Simulation summary

Calculations on InTi3C2 MAX phase with DFT (PBEsol) yield a bulk resistivity at room temperature of 13.6 uOhm cm.
Calculations on Al3Ta in Pm-3m, No. 221 with DFT (PBEsol) yield a bulk resistivity at room temperature of 19.3 uOhm cm. Experimentally, Al3Ta (I4/mmm) has a resistivity of 141.9 μΩ cm.
Calculations on InV2N in P63/mmc, No. 194 (on the lattice of Ti2InN) with DFT (PBEsol) yield a bulk resistivity at room temperature of 54.1 uOhm cm.
With DFT (PBEsol), we obtain for YRhZn in Cmcm a bulk resistivity at room temperature of 22.2 uOhm cm.
Calculations on TaW4Ru in P-3m1 with r2SCAN meta-GGA yield a bulk resistivity at room temperature of 40.1 uOhm cm.
With r2SCAN meta-GGA, we obtain for HfScN2 in P63/mmc, No. 194 a bulk resistivity at room temperature of 19.9 uOhm cm.
With r2SCAN meta-GGA, we obtain for ScCuSi in P-62m (remark: doubtful) a bulk resistivity at room temperature of 29.1 uOhm cm.
With DFT (PBEsol), we obtain for GaPdLa2 in Amm2, No. 38 (remark: doubtful) a bulk resistivity at room temperature of 204.5 uOhm cm.
With DFT (PBEsol), we obtain for VWN in Imma a bulk resistivity at room temperature of 31.1 uOhm cm.
Calculations on Cu2MgBa in R-3m, No. 166 with DFT (PBEsol) yield a bulk resistivity at room temperature of 21.9 uOhm cm.
Calculations on VWTa2P4 in P-6m2, No. 187 with r2SCAN meta-GGA yield a bulk resistivity at room temperature of 28.2 uOhm cm.
Calculations on Sc2TeS in R-3m, No. 166 (on the lattice of Y2TeS) with r2SCAN meta-GGA (remark: doubtful) yield a bulk resistivity at room temperature of 178.9 uOhm cm.
Calculations on Zn2MgSr in R3m, No. 160 with DFT (PBEsol) yield a bulk resistivity at room temperature of 17.7 uOhm cm.
With DFT (PBEsol), we obtain for AgYLaSr in P4mm, No. 99 (on the lattice of CaLaYAg) a bulk resistivity at room temperature of 63.1 uOhm cm.
Calculations on SnIn2Au2Sb in R3m, No. 160 with r2SCAN meta-GGA yield a bulk resistivity at room temperature of 20.4 uOhm cm.
With DFT (PBEsol), we obtain for AgAu in P4/nmm, No. 129 a bulk resistivity at room temperature of 2.4 uOhm cm.
Calculations on PdTi2N in R-3m, No. 166 with DFT (PBEsol) yield a bulk resistivity at room temperature of 23.4 uOhm cm.
With r2SCAN meta-GGA, we obtain for Ni2YB2C in I4/mmm, No. 139 (-2.4% biaxial strain in the (100) plane) a bulk resistivity at room temperature of 25.9 uOhm cm. In the lab, unstrained Ni2YB2C (I4/mmm) shows a resistivity of 36 μΩ cm (single crystal, 300 K).
Calculations on VNb2WC4 in Pmm2, No. 25 with DFT (PBEsol) yield a bulk resistivity at room temperature of 64.3 uOhm cm.
With r2SCAN meta-GGA, we obtain for Sc3CuZn3Si2 in P-62m a bulk resistivity at room temperature of 25.4 uOhm cm.
Calculations on Mo2Ta in Fd-3m, No. 227 with r2SCAN meta-GGA yield a bulk resistivity at room temperature of 76.1 uOhm cm.
With DFT (PBEsol), we obtain for AgMgSr in P4/nmm, No. 129 a bulk resistivity at room temperature of 13.5 uOhm cm.
Calculations on V2Ta2CN in Imm2, No. 44 with DFT (PBEsol) (remark: doubtful) yield a bulk resistivity at room temperature of 103.4 uOhm cm.
With r2SCAN meta-GGA, we obtain for GaRuV in I4mm, No. 107 a bulk resistivity at room temperature of 24.4 uOhm cm.
With DFT (PBEsol), we obtain for NiPdGe in P4/nmm, No. 129 (+0.5% uniaxial strain along [001]) a bulk resistivity at room temperature of 12.1 uOhm cm.
With r2SCAN meta-GGA, we obtain for ScHfSnN in P-6m2 a bulk resistivity at room temperature of 22.9 uOhm cm.
Calculations on MgSr5 in P4/mmm, No. 123 (on the lattice of Ca5Mg) with DFT (PBEsol) (remark: doubtful) yield a bulk resistivity at room temperature of 78.2 uOhm cm.
Calculations on LaYNiCu in Amm2 with DFT (PBEsol) yield a bulk resistivity at room temperature of 54.2 uOhm cm.
With DFT (PBEsol), we obtain for Sn3CuBa in I4mm, No. 107 a bulk resistivity at room temperature of 17.1 uOhm cm.
Calculations on rutile-type IrO2 (-3% uniaxial strain along [001]) with r2SCAN meta-GGA yield a bulk resistivity at room temperature of 8.9 uOhm cm. When unstrained IrO2 (rutile, P42/mnm) is measured, the resistivity is 49 μΩ cm (300 K).
Calculations on Al3Cu in C2/c, No. 15 with r2SCAN meta-GGA yield a bulk resistivity at room temperature of 5.1 uOhm cm.
Calculations on Ga2Ni4ScY in P-6m2, No. 187 with r2SCAN meta-GGA yield a bulk resistivity at room temperature of 20.2 uOhm cm.